How well do first-principles methods describe KCoC4O4 (C2/c)?

### Volume
| source | value | notes |
|---|---|---|
| r²SCAN | 17.51 Å³/atom | calculated |
| measured | 17.84 Å³/atom | diffraction |